Calculated properties

formula  space group  system  theory  calculated bandgap [eV]  experiment
CoNi₃  No. 187  +1.5% biaxial strain parallel to (0001), zero out-of-plane strain  PBEsol+DMFT  0.00  -
Sc₃Pd₂Sn₄  No. 174  -  DFT-PBEsol  0.00  -
Ag₃Cd  No. 221  in the unit cell of Ag₃In  MS2  0.00  -
TiCu₃  No. 225  -  DFT-HSE06  0.00  -
Pb₂H₂Cl₄  No. 14  -  B3PW91  1.87  -
ZnLi₇  No. 225  -  DFT-HSE06  0.00  -
PtNi₈  No. 139  in the ferromagnetic phase  DFT-HSE06  0.00  -
strontium metatantalate (SrTa₂O₆)  No. 162  (10-10) biaxial strain, ε = +2.4%  DFT-HSE06  5.98  unstrained SrTa2O6 (orthorhombic, Pnma): band gap = 4.4 eV
Pb2Zn2SSe3  R3m  -  HSE12s  0.94  -
Gd₃S₂F₄  No. 139  +1.5% strain applied along the [001] axis  DFT-HSE06  0.00  -
W₅Mo  No. 12  -  optB88-vdW  0.00  -
CuAu-ordered InGaP2  P-4m2  -  PBE0@PBE  2.31  InGaP2 (alloy, F-43m): band gap = 1.9 eV (295 K)
Cs3Ag2Cl3IBr  I-4m2  -  B1WC  2.76  -
PtAu₁₅  No. 187  -  PBEsol+SOC  0.00  -
YPd₅Al₄  No. 123  -0.75% strain applied along the [100] axis  HISS  0.00  -
C₂F₃N  No. 14  under 1.5 GPa  HSE06+D3(BJ)  8.61  -
GeF4  Fdd2  -  PBEsol+D3(BJ)  5.48  -
Cd₅MnPt₆  No. 71  -  PBEsol+DMFT  0.00  -
PdNi₄Cu₄In₃  No. 156  under 6 GPa  DFT-HSE06  0.00  -
C11b Cr₂Al  -  under uniaxial strain of +2% in the [100] direction, other dimensions fixed  r2SCAN+rVV10  0.00  -
Ti₂Ir₂Co₂CdGa  No. 115  -  DFT-r2SCAN  0.00  -
SrPdAl₂  No. 11  -  DFT-HSE06  0.00  -
W₃Se₂Te₄  No. 187  in the unit cell of V₃Se₂Te₄  DFT-HSE06  0.43  -
Sc3Ti2N4  R-3m  -  N12  0.00  -